Calculated properties

Formula & Space group & Case & Theory & Cell volume per atom [Å3/atom] & experimental value \\
\hline
InGaO$_{3}$ & #8 & - & PET-OMat-S (machine-learned potential) & 12.8 & InGaO3 (P63/mmc): volume = 11.42 Å³/atom (diffraction) \\
InGa2AlP4 & Pm & +2% uniaxial strain along [001] & GFN1-xTB (tight binding) & 23.1 & - \\
cadmium sulphide (CdS) & #194 & +1% equibiaxial strain in (11$\bar{2}$0) & DFT (PBE) & 21.3 & unstrained CdS (F-43m): volume = 24.81 Å³/atom (diffraction) \\
VNbO$_{4}$ & #119 & spin-polarized, FM & DFT (PBEsol) & 11.9 & - \\